First-principles data

Experiment gives CdCr2O4 (Fd-3m) a volume of 11.34 Å³/atom (diffraction). At the GGA-PBEsol level, spinel CdCr₂O₄ shows a volume of 11.3 Å³ per atom.
At the r²SCAN level, Zn₂SnO₄ [Pbam, #55] (under biaxial strain of +0.5% in the (001) plane) shows a volume of 11.7 Å³ per atom.
At the PBE+D3(BJ) level, KCuH₃ [I4/mcm, #140] shows a volume of 11.1 Å³ per atom.
At the MACE-MPA-0 (machine-learned potential) level, SrCaNi₅Zn₅ [Cmm2, #35] shows a formation energy of -0.23 eV per atom.
At the GGA-PBEsol level, NaInSe2 [R-3m] (-1.2% uniaxial strain along [1-100]) shows a lowest optical phonon at the zone centre (negative if imaginary) of 92.76 cm⁻¹.
At the LDA level, Lu₂GaScO₆ [P-6m2, #187] (ε_[1-100] = +3%, uniaxial) shows a hole mass (harmonic mean over directions) of 1.342 m_e, an energy relative to the unstrained cell of 6.029 meV/atom and a uniaxial stress, positive in tension of 5.478 GPa.
In the lab, unstrained GaSe (P63/mmc) shows a volume of 24.24 Å³/atom (diffraction). At the r²SCAN+D3(BJ)-ATM level, γ-GaSe [R3m, #160] (under biaxial strain of +3% in the (0001) plane) shows a volume of 25.7 Å³ per atom.
At the MEAM (force field) level, MnFeNi₆ [P4/mmm, #123] shows a volume of 11.3 Å³ per atom.
In experiments on unstrained Zn2NCl (Pna21), the band gap is 3.21 eV. At the rSCAN level, Zn₂NCl [P3m1, #156] (under biaxial strain of +2% in the (0001) plane) shows a calculated smallest direct gap of 0.320 eV.
Experimentally, RbBr (Fm-3m) has a band gap of 7.7 eV (single crystal). At the PBE0 level, rock-salt RbBr shows a calculated band gap of 6.10 eV.
At the MACE-MPA-0+D3(BJ) (machine-learned potential) level, MgCd₂HgTe₄ [Cm, #8] shows a lowest optical phonon at the zone centre (negative if imaginary) of 20.14 cm⁻¹.
According to MACE-MPA-0 (machine-learned potential), Ca₂TiTaO₆ [P4/mmm, #123] (remark: without LO-TO splitting) has a highest zone-center phonon frequency of 625 cm⁻¹.
At the LDA level, Ge4SnC3 [P3m1] shows a density of states within about 0.2 eV of the Fermi level of 0.165 states/eV per atom.
Experimentally, SiO2 (P42/mnm) has an optical gap of 8.75 eV (single crystal, 290 K, optical absorption threshold). According to HSEsol, alpha-quartz SiO₂ has a calculated smallest direct gap of 7.754 eV.
According to PBEsol0, ScPb2TaO6 [Amm2] (+1% uniaxial strain along [001], other dimensions held) has a calculated band gap of 4.48 eV.
According to GGA-PBEsol, NbTi3Si4 [Pmmm] (+2.4% biaxial strain in the (001) plane) has a longest distance from Si to its first shell of neighbours of 2.903 Å and a strain normal to the (001) plane of -2.388 %.